Calculated properties

- L12 PdCu3 (Pm-3m): PBEsol cell volume per atom 12.2 Å^3/atom [expt.: volume 12.56 Å³/atom (diffraction)]
- bromine trifluoride (BrF3) (Cmc2_1, #36), +2% axial strain in the [001] direction: PET-OMat-S+D3(BJ) (machine-learned potential) (remark: doubtful: it relaxed to a cell whose proportions differ from the given one's by over 8%) cell volume per atom 16.7 Å^3/atom [expt.: unstrained BrF3 (Cmc21): volume 16.07 Å³/atom (diffraction)]
- Pt2CuAl5 (Pm): PBE cell volume per atom 15.1 Å^3/atom
- K10N3I (P-6m2, #187): PW91 cell volume per atom 36.9 Å^3/atom
- Mo2WNb (Fm-3m, #225): PET-OMat-S (machine-learned potential) cell volume per atom 16.4 Å^3/atom
- diopside (calcium magnesium metasilicate) (C2/c, #15), (001) biaxial strain, ε = +2%: PET-OMat-S (machine-learned potential) cell volume per atom 11.8 Å^3/atom [expt.: unstrained CaMgSi2O6 (C2/c): volume 10.93 Å³/atom (10 K, diffraction)]
- orthorhombic GeS (Pnma): rev-vdW-DF2 cell volume per atom 20.8 Å^3/atom [expt.: volume 20.48 Å³/atom (diffraction)]
- Ni4GeSi3 (R3, #146), (0001) biaxial strain, ε = -2.4%: r²SCAN cell volume per atom 11.3 Å^3/atom
- NaH6TeO6F (R3, #146): SevenNet-0 (machine-learned potential) cell volume per atom 9.7 Å^3/atom
- B2NP (P-6m2), at 2 GPa: r²SCAN+D3(BJ) cell volume per atom 12.4 Å^3/atom
- Pb4C3Ge (P-4m2), +2% biaxial strain in the (001) plane: SevenNet-0 (machine-learned potential) (remark: doubtful: it relaxed to a cell whose proportions differ from the given one's by over 8%) cell volume per atom 22.7 Å^3/atom
- Ti2PbBaO6 (Pmm2, #25): AM05 (remark: doubtful: it relaxed to a cell whose proportions differ from the given one's by over 8%) cell volume per atom 12.9 Å^3/atom
- NiPtAg6Cu8 (Pm), -1.2% biaxial strain in the (010) plane: EAM (force field) cell volume per atom 14.0 Å^3/atom
- ZnMgSe2 (Pmc2_1, #26): PBE+D3(BJ) cell volume per atom 24.2 Å^3/atom
- L21 Pd2MnGe: PBEsol cell volume per atom 14.3 Å^3/atom
- InB3Sb4 (Pm): PBE cell volume per atom 22.2 Å^3/atom